[r²SCAN] orthorhombic SrBeF4 [Cmcm]: energy of formation = -3.92 eV/atom
[r²SCAN] triclinic Ca2PbHfSi2O10 [P-1]: calculated band gap = 3.12 eV
[HSE] X1-Lu2SiO5: calculated least direct gap = 6.67 eV; vs measured: Lu2SiO5 (C2/c): optical gap 6.6 eV (8 K)
[r²SCAN] orthorhombic CuPt3O6 [Cmmm]: volume = 11.2 Å³/atom
[r²SCAN] rhombohedral Sr6Nb7O21 [R-3]: energy of formation = -3.12 eV/atom
[r²SCAN] AlGe14Si [R3m]: density = 4.88 g/cm³, energy above competing phases = 30 meV/atom, cohesive energy = 3.88 eV/atom, states at Fermi level = 0.20 per eV per atom
[a Pourbaix diagram (r2SCAN+rVV10, with tabulated energies of ions and oxides)] tetragonal TbYSb2 [P4/mmm], pH: 7: driving force to decompose in water at pH 7 and 0 V = 1.65 eV per atom, share of its atoms other than O and H that dissolve or leave as gas at pH 7 and 0 V = 50 %, volume of the solids with oxygen that it turns into at pH 7 and 0 V, over its own = 0.0
[r²SCAN] orthorhombic Ba4Pb2Ga3Ta3O18 [Imm2]: energy of formation = -2.71 eV/atom
[r²SCAN] Os2TaSi [Fm-3m], (110) surface: work function = 4.68 eV
[r²SCAN] rhombohedral Y2Bi12RuO21(TeO3) [R3]: volume = 17.0 Å³/atom
[r2SCAN+rVV10] tetragonal Ag4AlTe2I3 [I-4m2]: bulk modulus = 39 GPa
[r²SCAN] triclinic LiCaAlN2 (203) [P-1]: surface energy = 1.32 J/m2
[r2SCAN+rVV10] hexagonal WMo3Te8 [P63/mmc]: volume = 25.7 Å³/atom
[r²SCAN] rhombohedral RbHf2ZrNbN5 [R3m]: density = 8.77 g/cm³, energy above competing phases = 55 meV/atom, cohesive energy = 6.49 eV/atom, states at Fermi level = 0.15 per eV per atom
[r²SCAN] orthorhombic Cu2W4O11Te2 [Cmcm], neutral O vacancy: change of the net moment by a vacancy = 0.00 μB
[r²SCAN] tetragonal AlAsO4 [P-421m]: energy of formation = -2.15 eV/atom; vs measured: AlAsO4 (P3121): formation enthalpy -1431.1 kJ/mol (298.15 K)